DFT results

r²SCAN gives Pd4Bi (I4/m) a calculated energy gap of 0.0 eV.
r²SCAN gives BaIrB2 (Amm2) a calculated energy gap of 0.0 eV.
PBEsol gives YPd2Bi (Fm-3m) a calculated energy gap of 0.0 eV.
r²SCAN gives Ba2Pd2Zn (C2/c) a calculated energy gap of 0.0 eV.
r²SCAN+rVV10 gives rock salt aluminum nitride a calculated energy gap of 5.5 eV. When AlN (phase not stated) is measured, the band gap is 6.0 eV (gate dielectric).
r²SCAN predicts that monoclinic gadolinium oxide has a calculated energy gap of 4.1 eV. Experimentally, it has an optical gap of 5.1 eV (roughly, at an unstated temperature, by electron energy-loss spectroscopy, on a thinned polycrystal).
HSE06 gives KCoS2 (R-3m) a calculated energy gap of 2.2 eV.
optB86b-vdW predicts that indium antimonate (I4_1md) has a calculated energy gap of 0.3 eV.
r²SCAN predicts that MgMoO3 (P-1) has a calculated energy gap of 0.4 eV.
HSE06 predicts that SrAu2O2 (I4_1/amd) has a calculated energy gap of 2.2 eV.
r²SCAN+rVV10 gives Pb3O2I2 (C2/m) a calculated energy gap of 2.0 eV.
HSE06 gives Sr3Ti2Nb2O12 (R3) a calculated energy gap of 3.6 eV.
HSE06 gives AgGaTeS (Pmm2) a calculated energy gap of 0.2 eV.
HSE06 gives CsPb2Cl5 (Cmmm) a calculated energy gap of 3.2 eV. Measurements on CsPb2Cl5 (tetragonal layered, I4/mcm) find an optical gap of 4.27 eV (optical absorption).
r²SCAN predicts that PaCu4Al8 (I4/mmm) has a calculated energy gap of 0.0 eV.
HSE06 gives Tl7Sm6SnSe14 (R-3) (remark: 4f levels left out) a calculated energy gap of 0.3 eV.
GW (G₀W₀@r²SCAN) predicts that double perovskite barium yttrium tantalate (Fm-3m) has a calculated energy gap of 5.5 eV. As measured, it has a band gap of 4.6 eV (powder, diffuse reflectance).
HSE06 gives BaAg2S2 (I41/amd) a calculated energy gap of 3.1 eV.
HSE06 predicts that Li2MgO2 (P-3m1) has a calculated energy gap of 6.8 eV.
HSE06 predicts that CuAlSiTe4 (I-4) has a calculated energy gap of 1.5 eV.
HSE06 predicts that PbOF (P-4m2) has a calculated energy gap of 0.8 eV.
r²SCAN gives RbLuMo2O8 (P-3m1) a calculated energy gap of 4.5 eV.
r²SCAN+rVV10 gives KAg (R-3m) a calculated energy gap of 0.0 eV.
r²SCAN predicts that Cu2Ga (P-62m) has a calculated energy gap of 0.0 eV.
r²SCAN gives KSiBO4 (P6_3) a calculated energy gap of 6.1 eV.
HSE06+D3 predicts that zinc phosphorus trisulfide (C2/m) has a calculated energy gap of 3.3 eV. In experiments on it, the band gap is 3.5 eV.
evGW0 gives Li2BaO2 (I4/mcm) a calculated energy gap of 5.5 eV.
HSE06 predicts that NdPaN2Se (Pnnm) (remark: 4f levels left out) has a calculated energy gap of 2.2 eV.
HSE06 predicts that HfO(TeO3) (P2_1/c) has a calculated energy gap of 5.0 eV.
HSE06 predicts that RbDyO2 (R-3m) (remark: 4f levels left out) has a calculated energy gap of 5.1 eV.
r²SCAN predicts that K2Na4Hg2O5 (I4/mmm) has a calculated energy gap of 2.3 eV.
r²SCAN gives Na2ThP2 (P-3m1) a calculated energy gap of 1.7 eV.